Calculated properties

With DFT-r2SCAN, we obtain for orthorhombic AuLi₂ (space group Immm) a density of electronic states g(E) within roughly 0.2 eV on either side of the Fermi level of 0.258 states/eV per atom and a Fermi-surface average of vF of 8.449 10⁵ m/s.
Calculations on HfTi2N2 (space group Immm) with DFT-HSE06 yield a volume per atom of 12 Å³/atom.
With LDA (VWN), we obtain for tetragonal CaMgPF (space group P4/nmm) an electron effective mass of 0.41 mₑ.
With r²SCAN+D3(BJ), we obtain for monoclinic HfV₂SnS₈ (space group P2/m) (at the lattice parameters of TiV₂SnS₈) a density of electronic states g(E) within roughly 0.4 eV on either side of the Fermi level of 0.367 states/eV per atom, a spin polarization around the Fermi energy of 80.26 % and a highest spin magnetic moment among all atomic sites of 1.203 μ_B.
With SevenNet-0 (machine-learned potential), we obtain for tetragonal PtAgIr₆ (space group P4/mmm) a VRH shear modulus G of 69.91 GPa, an E_Hill of 195.2 GPa, a c11 of 371.2 GPa, a c12 of 288.1 GPa, a c13 of 283.8 GPa and a c33 of 363.4 GPa.
With DFT (LDA), we obtain for HgCr2O4 (space group I41/amd) (-1% biaxial strain in the (100) plane) a highest spin magnetic moment among all atomic sites of 2.953 μ_B. As measured, HgCr2O4 (Fd-3m) has an ordered moment of 1.74 μB (for Cr, assuming a single magnetic phase, at a low temperature, by neutron diffraction, on a polycrystal).
Calculations on monoclinic Co₃IrGe₄ (space group C2/m) with BEEF-vdW (remark: doubtful: it includes the strain energy of another functional's geometry) yield a formation enthalpy of -0.1 eV/atom.
With HSEsol+SOC, we obtain for tetragonal Hf₃Ge₂ (space group P4/mbm) ((001)-plane biaxial strain: -2.4%) a density of electronic states g(E) within roughly 0.2 eV on either side of the Fermi level of 0.471 states/eV per atom.
Calculations on tetragonal HfNi₄S₄ (space group I4̄2m) ((110)-plane biaxial strain: +1%) with DFT-r2SCAN yield a unit cell dimension a of 5.324 Å, a c lattice constant of 10.52 Å, a ρ_calc of 6.033 g/cm³, an avg. NN distance rNN of 2.227 Å, a smallest first-neighbour distance of hafnium of 2.392 Å and a distance from Hf to its farthest first-shell neighbor of 2.713 Å.
Calculations on hexagonal PtIr₃Ge₂ (space group P6̄m2) with PET-OMat-S (machine-learned potential) yield a formation enthalpy of 0.0 eV/atom.
With PET-OMat-S (machine-learned potential), we obtain for rhombohedral Rh₄Ni (space group R3̄m) a c44 of 116.3 GPa, a Poisson's ratio (Voigt–Reuss–Hill average) of 0.265, a longitudinal wave velocity of the polycrystalline aggregate of 5.912 km/s, a shear sound speed (polycrystalline) of 3.341 km/s and a ΘD (elastic) of 464.6 K.
With DFT-r2SCAN, we obtain for Na2AgAuTe2 (space group Amm2) a formation enthalpy of -0.6 eV/atom.
Calculations on hexagonal TiFe₆Ge₄Si₂ (space group P6/mmm) with PBEsol+DMFT yield a maximum PM-phase persistent d-shell moment of 0.899 μ_B, a largest instantaneous d-shell moment m_inst of 1.876 μ_B and a quasiparticle mass enhancement 1/Z of 2.200.
Calculations on tetragonal BaSr₂CaSb₂O (space group I4mm) with v2-sregTM yield an electron effective mass of 0.24 mₑ.
With DFT-r2SCAN, we obtain for rhombohedral Ni₇Co (space group R3̄m) a volume per atom of 11 Å³/atom.
With DFT-HSE06, we obtain for TaMo2Pt2Al4 (space group C222) (at 4 GPa) a volume per atom of 15 Å³/atom.